First-principles data

[PBE] LuYCo4 [No. 216], uniaxial strain ∥ [110]: +2%, transverse dimensions constant: total magnetic moment per atom = 0.6 Bohr magnetons per atom
[r2SCAN] ordered Sn0.5Si0.5O2 [No. 109] (remark: doubtful: it includes the strain energy of another functional's geometry): formation energy per atom = -2.3 eV per atom
[LDA] ordered Cd0.75Hg0.25Te [No. 215], +1% biaxial strain parallel to (001) (remark: doubtful: the gap is so narrow that the bands may be crossed or inverted): calculated band gap = 0.1 eV [experiment: Cd0.75Hg0.25Te (alloy, F-43m): optical gap = 1.03 eV (film, electrodeposited, annealed at 300 C, optical absorption)]
[CHGNet 0.3.0 (machine-learned potential)] WTi3O8 [No. 12]: lowest ω_opt(Γ) (< 0 if imaginary) = -115.2 cm-1
[PBEsol] Li2NiH4 [I4/mmm], on the lattice of Li2PdH4: electron effective mass = 0.43 m₀
[PBE] ordered Sc0.5Al0.5N [No. 156], +1.2% uniaxial deformation along [11-20]: mean strain normal to the load axis = -0.427 %
[PBE] VReS4, sheet, on the lattice of WReS4: average nearest-neighbour interatomic distance = 2.371 Å, z_max − z_min of the atomic positions = 3.024 Å, mean distance between the vanadium site and the 6 closest atoms = 2.367 Å
[PBE] ZrW2HfSi4 [No. 25], under 4 GPa pressure: average DOS within approximately ±0.2 eV of the Fermi level = 0.363 states/eV per atom
[LDA] WSe2 [P63/mmc], on the lattice of WS2: calculated Eg^dir = 1.394 eV [experiment: unstrained WSe2 (P63/mmc): smallest direct gap = 1.69 eV (0 K, reflectance of the A exciton)]
[PBE] LaScCO [No. 160] (remark: doubtful): average DOS within approximately ±0.2 eV of the Fermi level = 0.106 states/eV per atom
[PBEsol] Mg3Ag13 [No. 99], -2% biaxial strain parallel to (001): volume per atom = 17 Å3/atom
[LDA] LaYAl2O6 [R32], +2.4% uniaxial strain along [11-20] (remark: doubtful: the cells may differ in a second way, such as a distortion that only some of them made, so their differences needn't come from the stated change): calculated band gap = 4.2 eV
[PBE] mohite (Cu2SnS3): volume per atom = 21 Å3/atom [experiment: volume = 20.06 Å³/atom (293 K, diffraction)]
[PET-MAD-S 1.6 (machine-learned potential)] ordered Hf0.25Zr0.75O2 [No. 115], -2% uniaxial deformation along [001]: volume per atom = 11 Å3/atom
[PBEsol] MgSn2O5 [No. 63], +2% uniaxial deformation along [010]: electron effective mass = 0.27 m₀
[PBEsol] Si2CN4 [No. 41], +1.2% biaxial strain parallel to (001): calculated Eg^dir = 4.303 eV